Simulation summary

According to GFN1-xTB (tight binding), Mo2SSe3 (P-3m1) (-1.6% biaxial strain in the (0001) plane) (remark: doubtful: it relaxed to a cell whose proportions differ from the given one's by over 8%) has an atomic volume of 19.1 Å3/atom.
According to DFT-PBEsol, C3W4 (R-3m, #166) has an atomic volume of 11.2 Å3/atom.
According to DFT-PBEsol, AsBrHg2 (P3m1, #156) (remark: doubtful) has an atomic volume of 31.4 Å3/atom.
According to SevenNet-0 (machine-learned potential), NOTi2 (R-3m, #166) has an atomic volume of 9.6 Å3/atom.
Measurements on unstrained SiO2 (P3221) find a volume of 13.03 Å³/atom (diffraction). At the PET-OMAD-S (machine-learned potential) level, SiO2 (Ima2) (-2% uniaxial strain along [100]) shows an atomic volume of 18.2 Å3/atom.
At the DFT-PBE level, ordered In0.25Ga0.5Al0.25Sb (Cm, #8) (+1% uniaxial strain along [100]) shows an atomic volume of 31.8 Å3/atom.
At the DFT-PBEsol level, CrFePdPt (Pmm2, #25) shows an atomic volume of 13.4 Å3/atom.
At the PBE+U level, AgFeMnO4 (Pnma) shows an atomic volume of 11.8 Å3/atom.